First-principles data

Ga$_{2}$AlAs$_{3}$ (space group I$\bar{4}$m2, tetragonal); SevenNet-l3i5+D3(BJ) (machine-learned potential); volume per atom: 23.0 Å3/atom
FePt$_{2}$Ni$_{9}$ (space group Cmmm, orthorhombic); EAM (force field); volume per atom: 11.2 Å3/atom
Zr$_{3}$Si$_{2}$O$_{10}$ (space group C2/m, monoclinic); r²SCAN; volume per atom: 11.7 Å3/atom
HfZrN$_{2}$ (space group C2/m, monoclinic), R$\bar{3}$m-type ordering; r²SCAN; volume per atom: 11.8 Å3/atom
tin dioxide (space group P3$_{2}$21, trigonal); SevenNet-0 (machine-learned potential); volume per atom: 17.7 Å3/atom; vs measured: SnO2 (P42/mnm): volume = 11.91 Å³/atom (diffraction)
InSbTe$_{3}$ (space group Immm, orthorhombic); LDA; volume per atom: 30.0 Å3/atom
Pd$_{3}$Co$_{5}$Si$_{8}$ (space group Cm, monoclinic); MACE-MPA-0 (machine-learned potential); volume per atom: 12.8 Å3/atom
Sr$_{3}$ZrTi$_{2}$O$_{9}$ (space group P4/mmm, tetragonal), +1.6% isotropic strain within the (001) plane; MACE-MPA-0 (machine-learned potential); volume per atom: 13.5 Å3/atom
YSc (space group P-6m2), -1.2% biaxial strain in the (0001) plane; GGA-PBEsol; volume per atom: 26.9 Å3/atom
GeSi$_{7}$C$_{8}$ (space group P3m1, trigonal); SevenNet-0 (machine-learned potential); volume per atom: 10.7 Å3/atom
vanadium pentasulfide (space group P2/m, monoclinic), at 1.5 GPa; GGA-PBE; volume per atom: 21.5 Å3/atom
Ge3Si5 (space group P3m1); GGA-PBE; volume per atom: 21.7 Å3/atom
MgPbO$_{2}$ (space group P4mm, tetragonal); SevenNet-0+D3(BJ) (machine-learned potential); volume per atom: 17.0 Å3/atom
Ta (space group Im-3m); BLYP; volume per atom: 18.8 Å3/atom; vs measured: volume = 18.01 Å³/atom (diffraction)
In$_{3}$GaP$_{4}$ (space group Cm, monoclinic), +0.5% [001] uniaxial strain; GGA-PBEsol; volume per atom: 24.1 Å3/atom
magnesium germanium nitride (space group P3m1, trigonal), +1% isotropic strain within the (0001) plane; LDA; volume per atom: 11.9 Å3/atom
BaCd2PSb (space group P3m1); MACE-MPA-0 (machine-learned potential); volume per atom: 29.7 Å3/atom
GaAl2B3N6 (space group Amm2), at 3 GPa; PBE+D3(BJ); volume per atom: 10.6 Å3/atom
Hf3CN2 (space group C2/m), C2/m order with 39% unlike pairs; GGA-PBE; volume per atom: 12.0 Å3/atom
Ru11Pt (space group Pmm2), -0.75% uniaxial strain along [100]; r²SCAN; volume per atom: 13.6 Å3/atom
LiAg7 (space group Fm-3m), -1.6% uniaxial strain along [110]; LDA; volume per atom: 15.7 Å3/atom
SnSi$_{7}$ (space group R3m, rhombohedral), -2% isotropic strain within the (0001) plane; GFN1-xTB (tight binding); volume per atom: 22.4 Å3/atom
Sr$_{2}$HfTiO$_{6}$ (space group Pmm2, orthorhombic), +3% isotropic strain within the (010) plane; PET-OMat-S (machine-learned potential); volume per atom: 14.0 Å3/atom
Rb$_{2}$PtS$_{2}$ (space group Immm, orthorhombic), +1.5% isotropic strain within the (001) plane; GGA-PBE; volume per atom: 27.9 Å3/atom; vs measured: unstrained Rb2PtS2 (Immm): volume = 26.33 Å³/atom (diffraction)